Calculated properties

Crystal, Symmetry, Case, Theory, Result, experiment
alpha-Ti3SiC2, -, -, r²SCAN, volume per atom 12.0 Å3/atom, volume 12.06 Å³/atom (diffraction)
La2Ir2Br, P-6m2, -, r2SCAN+rVV10, net magnetic moment μ 0.00 μB per atom, -
U2SrO7, R-3m, -, r²SCAN, volume per atom 13.4 Å3/atom, -
delafossite CuRhO2, R-3m, temperature: 300, Boltzmann equation in PET-MAD (on a structure that the potential relaxed and DFT didn't), "mean lattice thermal conductivity κL at 300 K (BTE, machine learning potential) 47.70 W m⁻¹ K⁻¹; κL along the highest-κL direction (BTE, MLIP, 300 K) 48.80 W m⁻¹ K⁻¹; lattice thermal conductivity along the least conductive direction at 300 K (BTE, machine-learned potential) 45.5 W m⁻¹ K⁻¹; max/min LTC anisotropy at 300 K (MLIP-BTE) 1.07; average isotopically pure lattice thermal conductivity at 300 K (BTE, machine-learning potential) 48.80 W m⁻¹ K⁻¹; mean frequency-normalised phonon linewidth at 300 K from MLIP-based Boltzmann transport 4.0 %", -
CdTl4I6, P4/mnc, -, r2SCAN+rVV10, D_calc 6.99 g/cm^3; decomposition energy (negative if stable) -13 meV atom⁻¹; cohesive energy 2.51 eV per atom, -
Rh3SrB2, P6/mmm, -, anisotropic Eliashberg theory in r2SCAN, r2SCAN superconducting critical temperature from the anisotropic Eliashberg equations 0.0 K, -
HgCsAs, C2/m, -, r²SCAN, formation energy -0.36 eV per atom, -
TaP, P-6m2, -, r²SCAN, D_calc 11.15 g/cm^3; cohesive energy 6.69 eV per atom; electronic density of states at the Fermi level N(EF) 0.143 per eV per atom, "TaP (NbAs type, I41md): density 10.9 g/cm³"